Computed values

PET-OMat-S (machine-learned potential) gives rhombohedral Al2Cu2Co (R3m, rhombohedral) (under biaxial strain of +2% in the (0001) plane, other dimensions fixed) a strain energy of 8.428 meV per atom and a mean in-plane stress (negative in compression) of 4.829 GPa. PBE predicts that marcasite-type ruthenium ditelluride (Pnnm, orthorhombic) (+3.6% uniaxial deformation along [100]) has a unit-cell edge length a of 5.558 Å, a cell parameter along the b axis of 6.452 Å, a c-axis length of 4.025 Å, a ρ of 8.198 g cm⁻³, a mean nearest-neighbour distance of 2.669 Å and a shortest Te nearest-neighbour distance of 2.669 Å. When RuTe2 (Pnnm) is measured, a = 5.292, b = 6.404, c = 4.012 Å (diffraction, on the paper's own axes). When unstrained RuTe2 (pyrite, Pa-3) is measured, the density is 9.066 g/cm³. r2SCAN predicts that trigonal PtZnRb2Cl6 (P-3m1, trigonal) (remark: doubtful: a missing or small moment may come from starting with too little spin, or none) has a formation energy from the elements of -1.33 eV atom⁻¹. r2SCAN gives NiRu (P4/mmm) a volume of 12.1 Å³ per atom. PBEsol predicts that tetragonal NbScSr2O6 (I4/m, tetragonal) (+1.5% uniaxial deformation along [100]) (remark: doubtful) has a hole eff. mass (directional harmonic avg.) of 2.135 m0. PET-MAD-S 1.6 (machine-learned potential) predicts that monoclinic Zn2CdSe3 (Cm, monoclinic) (atomic ordering with Cm symmetry) has a volume of 24.7 Å³ per atom. PET-OMAD-S (machine-learned potential) gives hexagonal V6SiGe (P-6m2, hexagonal) a softest optical mode frequency at q = 0 (negative if unstable) of -105.8 1/cm. r2SCAN gives monoclinic NbTaN2 (Cm, monoclinic) ((010) biaxial strain, ε = -1%) an average DOS within approximately ±0.4 eV of the Fermi level of 0.489 states/eV per atom, a strain energy of 2.530 meV per atom and a mean in-plane stress (negative in compression) of -2.877 GPa. PBEsol predicts that monoclinic Ta6CN5 (P2/m, monoclinic) (at 6 GPa) has a volume of 10.4 Å³ per atom. PBEsol predicts that cubic double perovskite Sr2MgTeO6 (Fm-3m, cubic) has a calculated electronic band gap of 2.57 eV. LDA predicts that CrPdOSe (Pm) (+3% uniaxial strain along [100], other dimensions held) has a mean nearest-neighbour distance of 2.068 Å, a shortest O nearest-neighbour distance of 1.941 Å and a distance from O to its farthest first-shell neighbor of 2.042 Å. PBE gives TaVN2 (Pmm2) a bulk modulus of 321 GPa.